Simulation summary

- Ga3Se2S in Cm, No. 8, sheet, 1 monolayer: PBE+D3(BJ) mean distance to the nearest neighbour 2.428 Å, height between the outermost atoms 4.902 Å, lattice constant a 3.727 Å, lattice constant b 19.30 Å
- Ag-Al compound AgAl6 in R-3, No. 148, (11-20) face, d_slab = 3.8 Å: GGA-PBE work function 4.50 eV
- Al5GaP2As4 in Cm, No. 8: GGA-PBEsol (remark: doubtful) mean electron effective mass 0.32 m_e
- CdZnS2 (cadmium zinc sulfide) in P3m1, No. 156, (11-20) face, d_slab = 5.9 Å: HSE06@PBE electron affinity 3.60 eV
- CuPt-ordered In2PAs in R3m, No. 160, (11-20) face, d_slab = 4.2 Å: GGA-PBEsol ionization energy 5.25 eV
- GaAl3O6 (gallium aluminum oxide) in R3, No. 146, neutral gallium-on-aluminum antisite defect (GaAl) (site 2 of 3), 40 atoms per supercell, pure elements as reference: r²SCAN (remark: doubtful: it includes the strain energy of another functional's geometry) formation energy 3.14 eV
- sphalerite-type zinc telluride, (110) face, d_slab = 6.4 Å: GGA-PBE surface energy 0.26 J/m2; vs lab value: surface energy 0.56 J/m² ((110) face, fracture energy, fracture experiments)
- C4Si in R-3m, (10-11) surface, 7.1 Å film: GGA-PBEsol work function 5.54 eV
- β-gallium sesquioxide in C2/m, No. 12, (100) face, d_slab = 12.1 Å: PW91 electron affinity 5.19 eV; vs lab value: electron affinity 4 eV (single crystal, (100) face, photoemission spectroscopy)
- ZrTiN2Cl2 in P2/m, No. 10, sheet, 1 monolayer: r²SCAN (remark: doubtful: it includes the strain energy of another functional's geometry) formation energy -1.95 eV/atom
- Mg2SnS3 (magnesium tin sulfide) in Immm, No. 71, (010) face, d_slab = 11.0 Å: optB86b-vdW (remark: doubtful: it includes the strain energy of another functional's geometry) surface energy 0.33 J/m2
- Cd2SbPS6, neutral missing sulfur atom (VS) (3-fold site) in a sheet, periodic cell with 30 atoms: GGA-PBEsol (remark: doubtful) ionization energy 5.96 eV
- Sn2SSeTe2 in P3m1, No. 156, iodine-for-tellurium substitution (ITe) (site 2 of 2), 1 out of 8: r²SCAN+rVV10 (remark: doubtful: it includes the strain energy of another functional's geometry) substitution energy -0.81 eV
- HfNb2CN2 in P-3m1, No. 164: GGA-PBE density of states within about 0.4 eV of the Fermi level 0.358 states/eV per atom
- germanium(IV) oxide, (0001) film, around 10 angstroms thick, outermost oxygen swapped out for sulfur: GGA-PBE ionization energy 5.45 eV
- Pt5NiSi3 (platinum nickel silicide) in Amm2, No. 38: GGA-PBEsol formation energy -0.65 eV/atom
- gamma′-Cu3Al, (100) face, d_slab = 4.2 Å: EAM (force field) surface energy 1.21 J/m2
- Bi2Br3I3 in Cm: MACE-MPA-0+D3(BJ) (machine-learned potential) volume 40.0 Å³/atom
- BAl3P2As2 in P3m1: r²SCAN lattice constant a 3.776 Å, lattice constant c 12.60 Å
- In4As3P in P-43m, No. 215: PBE+D3(BJ) energy of mixing from InP and InAs in the F-43m structure 4.751 meV/atom
- InGaAlSb3 (indium gallium aluminum antimonide) in Imm2, No. 44, neutral gallium-on-indium antisite defect (GaIn), 30 atoms per supercell, pure elements as reference: SevenNet-0 (machine-learned potential) formation energy -0.05 eV
- InSn in Pm-3m: MS2 volume 25.5 Å³/atom
- ScBi2AlO6 (scandium bismuth aluminum oxide) in R-3, No. 148, tin-for-bismuth substitution (SnBi), 1 out of 8: GGA-PBE calculated gap between filled and empty levels 0.444 eV
- Zr3CN2 in Immm, No. 71, (010) face, d_slab = 6.9 Å: optB88-vdW density of states within about 0.2 eV of the Fermi level 0.301 states/eV per atom